Calculated properties

Sc2GaAlN4 (space group C2/m) / DFT-PBEsol (remark: without LO-TO splitting) / ω_max(Γ): 661 1/cm
N₂RbTa (space group R-3m) / PBE0@PBE / calculated energy gap: 2.64 eV [measured: N2RbTa (Pbca): band gap = 2.5 eV (powder, diffuse reflectance)]